DFT results

| compound | space group | system | theory | remark | result | measured |
|---|---|---|---|---|---|---|
| MgSiO3 | R32 | - | DFT-LDA | - | wavenumber of the lowest-lying optical phonon at the Brillouin zone centre (negative if imaginary) 230.6 cm⁻¹ | - |
| Sc3GeSe2 | Immm | - | r²SCAN | - | wavenumber of the lowest-lying optical phonon at the Brillouin zone centre (negative if imaginary) 112.4 cm⁻¹ | - |
| LiNa3I4 | I-42m | - | PET-MAD-S 1.6 (machine-learned potential) | - | V/N 40.5 Å³ per atom | - |
| Cs₄PdPtH₄ | Cmmm, No. 65 | - | GGA-PBEsol | - | V/N 25.2 Å³ per atom | - |
| KAu2PSe4 | I222 | at 6 GPa | BEEF-vdW | - | V/N 24.2 Å³ per atom | - |
| Sr4Zn | I4/m | - | HSE | - | formation energy per atom -0.03 eV/atom | - |
| NbAu₂ | P6/mmm, No. 191 | at 12 GPa | DFT-LDA | - | electronic DOS in a window of about ±0.2 eV centered on the Fermi energy 0.289 states/eV per atom; ⟨vF⟩ 6.633 10⁵ m/s | - |
| NbCo₂Ga | I4/mmm, No. 139 | - | r²SCAN | - | magnetic moment per atom 0.50 Bohr magnetons per atom | NbCo2Ga (Fm-3m): saturation moment per atom 0.4525 μB (5 K, SQUID magnetometry) |
| CdGa₂GeAs₄ | I4̄2m, No. 121 | - | r²SCAN | - | electron effective mass 0.03 m0 | - |
| Hf3Zr3AuSn | R3 | - | HSE | - | calculated Eg 0.00 eV | - |
| SrMg₂H₆ | P3̄1m, No. 162 | -2.25% biaxial strain in the (11-20) plane, other dimensions held | GGA-PBEsol | without LO-TO splitting | highest-frequency Γ mode without LO–TO splitting 1371 cm⁻¹ | - |
| Cd₅SSe₃Te | R3m, No. 160 | at 8 GPa | GGA-PBEsol | - | V/N 25.3 Å³ per atom | - |
| KPbIrH6 | P3m1 | - | GGA-PBEsol | - | B0 19 GPa | - |
| Y₂CoAl₃ | Cm, No. 8 | - | HSE | - | V/N 19.8 Å³ per atom | - |
| AlPd₂Ga | Cmcm, No. 63 | - | r²SCAN | - | mass density 8.968 g cm⁻³; average distance from each atom to its closest neighbor 2.630 Å; cell length a 6.108 Å; lattice parameter b 8.655 Å; c lattice constant 4.337 Å; average nearest-neighbor distance at the 14-coordinate Al site 2.821 Å | - |
| NaInPbO4 | I-4 | - | r²SCAN | - | wavenumber of the lowest-lying optical phonon at the Brillouin zone centre (negative if imaginary) 120.5 cm⁻¹; average high-frequency dielectric constant 3.680; mean long-wavelength refractive index 1.919 | - |